r²SCAN run on Rh₂Th₅ (space group #15) finished: ratio of the second-greatest to the greatest of the three principal plasma energies = 0.88, share of sunlight that a flat surface absorbs = 30 %, transmittance of daylight through a film 200 nm thick = 0.00 %, plasmonic quality −ε1/ε2 at 555 nm = 0.62, reflectance at 555 nm = 67 %, contrast of the reflectance between polarisations at 555 nm = 4 points
r²SCAN run on Ga₉Mg₂La₃ (space group #71) finished: formation energy = -0.57 eV/atom
r²SCAN run on RhNi₅Fe₆ (space group #65) finished: density = 8.78 g/cm³, energy above competing phases = 35 meV/atom, cohesive energy = 4.82 eV/atom, states at Fermi level = 0.70 per eV per atom
r²SCAN run on SnAu₄Ag₅ (space group #2) finished: shear modulus = 23 GPa, Young's modulus = 64 GPa
r²SCAN run on BiY₃Se₂ (space group #164) finished: phonon-limited resistivity at 300 K = 57.5 μΩ cm
Boltzmann equation in r²SCAN+rVV10 run on CdErCsTe₃ (space group #63) finished: share of the lattice thermal conductivity that is tunnelling between modes in r2SCAN with dispersion forces at 300 K = 6.63 %, ratio of the best direction's lattice thermal conductivity to the worst's at 300 K by the Boltzmann equation in r2SCAN = 3.50, lattice thermal conductivity in its worst direction at 300 K by the Boltzmann equation in r2SCAN = 0.47 W/(m K), mean width of the phonons, as a share of their frequency, in r2SCAN with dispersion forces at 300 K = 2.1 %, mean lattice thermal conductivity at 300 K by the Boltzmann equation in r2SCAN = 1.09 W/(m K)
r²SCAN run on GaCrO3 (space group R-3) finished: density = 5.82 g/cm³, energy above competing phases = 19 meV/atom, cohesive energy = 5.21 eV/atom
r²SCAN+rVV10 run on Cd₂GeI₆ (space group #166) finished: bulk modulus = 18 GPa
r²SCAN run on Ti6ON2 (space group Pnnm), (001) surface finished: surface energy = 2.57 J/m2
r²SCAN run on IrMg₄Ca (space group #63) finished: net magnetic moment = 0.00 μB/atom
HSE06 run on chalcopyrite SnBeP₂ finished: calculated least direct gap = 1.74 eV, calculated band gap with spin-orbit coupling = 1.59 eV
r²SCAN run on HgSr₂N (space group #63) finished: spin polarisation of the current, negative for the minority spin = 0.00 %, lowest plasma frequency of any direction = 1.13 eV, highest plasma frequency of any direction = 3.37 eV, resistivity times mean free path = 31.1 10⁻¹⁶ Ω m², resistivity times mean free path, along the best axis = 22.1 10⁻¹⁶ Ω m², resistivity times mean free path, along the worst axis = 113.8 10⁻¹⁶ Ω m²
r²SCAN run on xenotime-type ScPO₄ finished: mean electron effective mass = 4.47 m_e
r²SCAN run on Zn₂NiAc (space group #62) finished: net magnetic moment = 0.00 μB/atom
r²SCAN+U run on Fe₈CoZn₃O₁₆ (space group #115) finished: largest atomic moment = 4.01 μB, magnetisation = 0.00 T, lead of parallel spins over the best other order = -35 meV per magnetic atom
HSE06 run on CsHg2Br4 (space group P1) finished: calculated least direct gap = 3.21 eV
r²SCAN run on Mn₇P₆O₂₄ (space group #2) finished: free path beyond which half of the heat is carried at 300 K by the Boltzmann equation in r2SCAN = 1.4 nm, share of the heat-carrying phonons' scattering that is by four-phonon collisions at 300 K by the Boltzmann equation in r2SCAN = 14.8 %
r²SCAN run on PdBaGe (space group #198) finished: resistivity at 300 K of a square wire 8 nm wide in r2SCAN, with any correction for spin-orbit coupling = 99.8 μΩ cm, Drude lifetime of the electrons at 300 K = 22.0 fs, phonon-limited resistivity at 77 K by Ziman's formula in r2SCAN, with any correction for spin-orbit coupling = 9.35 μΩ cm, plasma energy in r2SCAN = 2.14 eV, rise of the phonon-limited resistivity with temperature at 300 K in r2SCAN, with any correction for spin-orbit coupling = 0.350 % per K, ratio of the highest to the lowest resistivity by direction in r2SCAN, with any correction for spin-orbit coupling = 1.00
r²SCAN+rVV10 run on GaLaGeH (space group #156), (11-20) surface finished: surface energy = 0.70 J/m2
r²SCAN run on ZnBe3Se4 (space group I-42m), temperature: 300 finished: lattice thermal conductivity in its best direction at 300 K by the Boltzmann equation in r2SCAN = 26.07 W/(m K), mean lattice thermal conductivity with one isotope of each element at 300 K by the Boltzmann equation in r2SCAN = 29.62 W/(m K), share of the heat-carrying phonons' scattering that is by four-phonon collisions in r2SCAN at 300 K = 5.96 %, free path beyond which half of the heat is carried at 300 K by the Boltzmann equation in r2SCAN = 189.9 nm, lattice thermal conductivity along a at 300 K by the Boltzmann equation in r2SCAN = 26.07 W/(m K), lattice thermal conductivity along b at 300 K by the Boltzmann equation in r2SCAN = 26.07 W/(m K)
r²SCAN run on AuPd₂Ti₂ (space group #63) finished: formation energy = -0.58 eV/atom
r²SCANh run on Li3TaO4 (space group P2/c) finished: calculated band gap = 6.05 eV; vs experimental value: Li3TaO4 (alloy, Fm-3m): band gap = 4.65 eV
r²SCAN run on orthorhombic PtSi (space group Pnma), (011) surface finished: surface energy = 1.23 J/m2
r²SCAN+U run on CoV₂O₁₀P₂ (space group #14) finished: bulk modulus = 107 GPa